formula, symmetry, system, theory, remark, result, lab value
NiLa4O8, "Cmmm, #65", -, PET-OMAD-S (machine-learned potential), -, average volume per atom 13.7 Å³ per atom, -
CaPbTl2Se2I2, R3m, -, DFT (LDA), doubtful: it includes the strain energy of another functional's geometry, formation energy from the elements -1.08 eV per atom, -
zinc telluride, "P6422, #181", "-3.6% (11-20) biaxial strain, out-of-plane dimension fixed", DFT (r2SCAN), -, m_e* 0.24 m0, unstrained ZnTe (F-43m): electron mass 0.13 m_e
MgLi2I4, "Cmmm, #65", -, hybrid DFT (HSE06), -, computed VBM–CBM gap 4.40 eV, -